DFT results

GaRu2Mn (No. 166), biaxially strained by -0.75% in the (10-10) plane by r²SCAN → computed VBM–CBM gap 0.00 eV
NpS2 (No. 129) by PBEsol+SOC → net magnetic moment μ 1.04 μB/atom
cotunnite-type PbBr2 (Pnma) by HSE → computed VBM–CBM gap 3.96 eV; vs experiment: band gap 4.1 eV (8 K, two-photon excitation spectroscopy)
PbSnBe2P4 (No. 82) by GGA-PBEsol → heat of formation -0.12 eV per atom
Zn2Lu3Y3N2 (No. 166) by HSE → computed VBM–CBM gap 0.00 eV
α-Bi2SeO5 (Aem2) by r2SCAN+D3(BJ) → mh* (harmonic average over directions) 2.021 m₀
PtSn2Se6 (No. 12) by HSE → computed VBM–CBM gap 1.05 eV
BaSiO3 (No. 221), in the unit cell of SrSiO3 by r²SCAN → electron band mass 0.32 m₀
CTe2 (Cmce) by r2SCAN+D3(BJ) → volume per atom 34.2 Å³ per atom
NbGaO4 (No. 12) by GGA-PBEsol → volume per atom 12.4 Å³ per atom; vs experiment: NbGaO4 (C2): volume 12.59 Å³/atom (diffraction)
Rh2MgCa2 (No. 71) by HSE → volume per atom 21.3 Å³ per atom
SmLiSe2 (No. 166) by r²SCAN → net magnetic moment μ 1.25 μB/atom
La2Si2O7 (No. 12) by HSE → lattice constant a 7.240 Å, cell parameter along the b axis 9.495 Å, unit-cell parameter c 4.787 Å, theoretical density 4.585 g/cc, mean distance to the closest neighbouring atom 1.770 Å, conventional-cell β 101.0 deg; vs experiment: La2Si2O7 (type G (pseudo-orthorhombic, P21/n), P21/c): density 4.71 g/cm³ (powder, X-ray density)
TiSc3O (No. 221), in the unit cell of Sc3SnO by MGGAC → N(E) within ~0.2 eV of EF 0.784 states/eV per atom, spin polarization near the Fermi level -39.20 %
PtNa2S2 (No. 71), uniaxial strain ∥ [010]: -1.6% by HSE → computed VBM–CBM gap 1.81 eV
MoTa3N2 (No. 156) by r²SCAN → volume per atom 13.1 Å³ per atom
CaTiCl6 (R-3) by DFT-LDA → heat of formation -2.05 eV per atom
NiPt2Hf3Ge3 (No. 156) by PET-OMat-S+D3(BJ) (machine-learned potential) → lowest zone-centre optic mode frequency (negative when imaginary) 61.11 cm^-1
Zr2Co4MgZn (Amm2) by HISS → N(E) within ~0.2 eV of EF 0.085 states/eV per atom
Zr2Co2Li (Immm), -1% uniaxial strain along [010] by GGA-PBEsol → total energy per atom referenced to zero strain 0.796 meV/atom, uniaxial stress (+ tensile, − compressive) -1.459 GPa
ZnGaNO (Pca21), -3% uniaxial strain along [100] by HSE → computed VBM–CBM gap 2.62 eV
Li2Ba2AsBi (No. 51) by TPSS (remark: doubtful: it includes the strain energy of another functional's geometry) → E − E(P-6m2 ordering) 1.052 meV/atom
HgMg3N2O (No. 123) by r²SCAN → Voigt–Reuss–Hill shear modulus 67.31 GPa, polycrystalline Young's modulus (Hill) 171.5 GPa, C11 244.7 GPa, C12 37.69 GPa, C13 64.89 GPa, C33 332.6 GPa
InCa2 (No. 189) by r²SCAN → lattice constant a 9.061 Å, unit-cell parameter c 4.177 Å, theoretical density 3.271 g/cc, mean distance to the closest neighbouring atom 3.325 Å, shortest interatomic distance involving In 3.195 Å